Simulation summary

ordered W0.25Mo0.75SeTe in Imm2, no. 44 / DFT-PBE / hole conductivity effective mass (directional harmonic mean) 1.253 m₀
MgMoO4 in I41/amd, no. 141 / DFT-PBEsol / cell volume per atom 12.5 Å^3/atom [expt.: MgMoO4 (C2/m): volume 13.23 Å³/atom (293 K, diffraction)]
RuCu2 in Fm-3m / DFT-PBE / ΔE_f 0.89 eV/atom
NbWSi2 in Pmmm, no. 47, at 3 GPa / DFT-PBEsol / electronic DOS in a window of about ±0.2 eV centered on the Fermi energy 0.558 states/eV per atom / average electron speed at the Fermi level 6.456 10⁵ m/s
Be2RuPt in P4/mmm, no. 123 / r2SCAN+rVV10 (remark: without LO-TO splitting) / ω_max(Γ) 502 cm-1
HfTi2Ta3N6 in Pmm2 / MACE-MPA-0 (machine-learned potential) / cell volume per atom 10.6 Å^3/atom
Fe2Ni in Fm-3m, no. 225 / DFT-PBEsol / electronic DOS in a window of about ±0.2 eV centered on the Fermi energy 1.150 states/eV per atom / average electron speed at the Fermi level 2.468 10⁵ m/s / spin polarization near the Fermi level -70.98 % / elastic stiffness coefficient c11 183.9 GPa / elastic stiffness coefficient c12 143.3 GPa / elastic stiffness coefficient c44 -11.03 GPa
ZnS in P63mc, no. 186 / PET-OMat-S (machine-learned potential) / cell volume per atom 20.2 Å^3/atom [expt.: volume 19.78 Å³/atom (16-layer polytype, diffraction)]
Hf2TaS5Se in P3m1, no. 156 / PBE+D3(BJ) / ΔE_f -1.44 eV/atom
zinc blende AlAs in F-43m, no. 216, +1% biaxial strain in the (111) plane / PET-MAD-S 1.6 (machine-learned potential) / ΔE vs. the undeformed cell 2.282 meV/atom / mean biaxial stress (tension positive) 1.541 GPa
RuIrNiCu in Pmm2, no. 25, -0.5% uniaxial strain along [100] / DFT-PBE / cell volume per atom 12.9 Å^3/atom
2H-Si0.5Ge0.5 / DFT-r2SCAN / softest optical mode frequency at q = 0 (negative if unstable) 78.53 cm-1
Cd7Ge in P4/mmm, no. 123 / DFT-PBE (remark: without LO-TO splitting) / ω_max(Γ) 131 cm-1
β-Ge3N4 in P63/m, no. 176 / DFT-PBEsol / ΔE_f -0.22 eV/atom [expt.: Ge3N4 (phase not stated): formation enthalpy -68.2 kJ/mol (298 K)]
SnGeSi12 in R3m, no. 160, -1.5% biaxial strain in the (0001) plane / DFT-PBEsol / cell volume per atom 20.6 Å^3/atom
Cd4SeTe3 in Cm / DFT-PBEsol / mass per unit volume 5.772 g/cm³ / ⟨d_NN⟩ 2.730 Å / lattice constant a 16.75 Å / cell length b 4.527 Å / unit-cell parameter c 7.820 Å / conventional unit-cell parameter β 117.8 deg
TiO2 in P3221, no. 154, -0.8% biaxial strain in the (0001) plane / GFN1-xTB (tight binding) (remark: without LO-TO splitting) / ω_max(Γ) 847 cm-1 [expt.: unstrained TiO2 (P42/mnm): highest zone-centre phonon 828 cm⁻¹ (300 K, polarised Raman)]
ordered W0.75Mo0.25O3 in I4mm, no. 107 / DFT (LDA) / ΔE_f -2.43 eV/atom
ordered Zr0.5Ti0.5CoP in P-4m2, no. 115 / DFT (LDA) / softest optical mode frequency at q = 0 (negative if unstable) 174.0 cm-1
Ni2PAsS2 in P21, +2% biaxial strain in the (001) plane / DFT-PBE / cell volume per atom 15.3 Å^3/atom
CdF2, free-standing 2D crystal / PET-OMat-S (machine-learned potential) / softest optical mode frequency at q = 0 (negative if unstable) 235.0 cm-1
LiO in P42/mmc, no. 131 / DFT-PBEsol / electronic DOS in a window of about ±0.2 eV centered on the Fermi energy 0.411 states/eV per atom
NbWCN in Pmma, no. 51, -3% biaxial strain in the (001) plane / PET-OMAD-S (machine-learned potential) / ΔE vs. the undeformed cell 36.19 meV/atom / mean biaxial stress (tension positive) -18.77 GPa
rock salt CaTe in Fm-3m, no. 225 / DFT (LDA) / static dielectric constant κ 12.3
ordered Sn0.5Ge0.25Si0.25O2 in Cmmm, no. 65, +1.5% uniaxial strain along [010], other dimensions held / DFT-PBEsol (remark: doubtful: the differences between the cells may be largely numerical noise or rounding) / hole conductivity effective mass (directional harmonic mean) 1.416 m₀
AuAgAl in R3m, no. 160 / WC / calculated band-gap energy 0.00 eV
Ta2Nb2V2C5N in Pm, no. 6, +2% biaxial strain in the (001) plane / DFT-PBEsol / distance from niobium to the furthest atom in its first coordination sphere 2.186 Å / relative change in the (001) interplanar spacing -2.539 %
HfS2 in Pa-3 / DFT-PBE / ΔE_f -1.29 eV/atom
CuIn2SnO6 in P-6m2, +0.5% biaxial strain in the (0001) plane / DFT-r2SCAN / relative change in the (0001) interplanar spacing -0.521 %
ZrCl4 in P2/c, no. 13, -3% uniaxial strain along [100] / PBE+D3(BJ) / static dielectric constant κ 6.1
CuFePO4 in Pnma, no. 62 / DFT-r2SCAN / highest spin moment of any atom 3.640 Bohr magnetons
TaTiCN in R3m, no. 160 / DFT-PBEsol / lattice constant a 3.065 Å / unit-cell parameter c 15.05 Å / mass per unit volume 10.37 g/cm³ / ⟨d_NN⟩ 2.149 Å